- ScInBiO2 in I4mm, -1.2% biaxial strain in the (001) plane: DFT (PBEsol) N(E) within ~0.2 eV of EF 0.214 states/eV per atom, energy relative to the unstrained structure 3.151 meV atom⁻¹, mean in-plane stress σ∥ (positive = tensile) -2.416 GPa
- Lu3YBa4O10 in C2: HSE06 hybrid DFT computed bandgap 4.0 eV
- SnPd2Ag in P4mm: DFT (PBEsol) (remark: doubtful) average Fermi velocity 5.736 10⁵ m/s
- TiMo2Si3 in Amm2, uniaxial ε_[010] = +1.5%, ε⊥ = 0: DFT (PBEsol) lowest optical-branch frequency at the BZ center (negative for an imaginary mode) 98.60 cm-1
- SnPb3Te4 in C2/m: HSE06 hybrid DFT (remark: doubtful) CBM effective mass 0.14 m₀
- AuMgBa2 in P4/mmm: PET-MAD-S 1.6 (machine-learned potential) bulk modulus B 24 GPa
- Si2Se3 in R-3m, on the lattice of Ge2Se3: DFT-LDA lowest optical-branch frequency at the BZ center (negative for an imaginary mode) 72.18 cm-1
- platinum digermanide (PtGe2) in Pnnm, +2% (001) biaxial strain: r2SCAN meta-GGA computed bandgap 0.0 eV; vs experimental value: unstrained PtGe2 (Pnnm): band gap = 0 eV (metallic, no gap)
- BeCd3S2Se2 in R3m: r2SCAN meta-GGA average volume per atom 20 Å³ per atom
- MgCa2AsSb in Cmc21, at a pressure of 6 GPa: r2SCAN meta-GGA maximum distance from Sb to its first-shell neighbors 3.150 Å, volume strain εV -11.00 %
- CuZr3N4 in I4/mmm: DFT (PBEsol) average volume per atom 11 Å³ per atom
- Zr2Pt2GePb in R3m: SevenNet-0 (machine-learned potential) heat of formation -0.8 eV atom⁻¹
- PbOsNbLi in F-43m: DFT-LDA (remark: without LO-TO splitting) top zone-centre optical mode 381 cm-1
- AlCdSbSe in R3m, -3.6% (0001) biaxial strain, out-of-plane dimension fixed: HSE06 hybrid DFT computed bandgap 1.3 eV
- AgNaF2 in P63/mmc: PET-MAD-S 1.6 (machine-learned potential) (remark: without LO-TO splitting) top zone-centre optical mode 382 cm-1
- GaZr3 in P63/mmc: TASK N(E) within ~0.2 eV of EF 0.760 states/eV per atom
- Zr3Lu in P4/mmm: vdW-DF-cx average volume per atom 23 Å³ per atom
- Ta6Te3S in Amm2, [010] axis strained uniaxially by -1%: r2SCAN+D3(BJ) N(E) within ~0.2 eV of EF 0.572 states/eV per atom, energy relative to the unstrained structure 1.372 meV atom⁻¹, uniaxial stress σ (positive in tension) -2.139 GPa
- InScN2 in P-4m2, [001] axis strained uniaxially by -0.75%: HSE06 hybrid DFT computed bandgap 2.3 eV
- trichromium silicide (Cr3Si) in Pm-3n: revTPSS average volume per atom 11 Å³ per atom; vs experimental value: volume = 11.81 Å³/atom (diffraction)
- SrSbH in R3m: WC heat of formation -0.6 eV atom⁻¹
- Sn2Te2SeS in Pm: DFT (PBEsol) transverse elastic wave velocity in the polycrystal 1.259 km/s, Debye temperature (elastic) 138.6 K
- Al7Sn3 in C2/m: DFT (PBEsol) (remark: doubtful) N(E) within ~0.2 eV of EF 0.414 states/eV per atom
- ScHfTaO6 in P42nm, +3% uniaxial strain along [100]: HSE06 hybrid DFT computed min. direct gap 5.125 eV
- MgZn4S3Se2 in R3m, +2.4% uniaxial strain along [1-100]: DFT (PBEsol) computed bandgap 1.4 eV
- LaMgNO in Pmc21: DFT (PBEsol) (remark: doubtful) ε∞ (isotropic average) 5.776, polarization-averaged long-wavelength refractive index 2.403
- SrTa2O6 in P-31m: r2SCAN meta-GGA theoretical density 6.947 g/cc, average nearest-neighbour interatomic distance 2.055 Å, lattice constant a 5.326 Å, lattice parameter c 5.309 Å, Sr-site bond length averaged over the 6 nearest neighbours 2.559 Å
- Cs3FI2 in P-3m1: DFT (PBEsol) C13 10.81 GPa, C33 22.86 GPa, C44 10.13 GPa, Poisson's ratio from the Hill-averaged bulk and shear moduli 0.363
- PbGe12Si3 in P3m1: BEEF-vdW average volume per atom 25 Å³ per atom
- Mo3V2Ta in Cmmm: PET-MAD-S 1.6 (machine-learned potential) average volume per atom 15 Å³ per atom
- In2Cd3MgCa6 in I4mm: HSE06 hybrid DFT heat of formation -0.3 eV atom⁻¹
- Ag3Cd2 in Immm: DFT (PBEsol) average volume per atom 18 Å³ per atom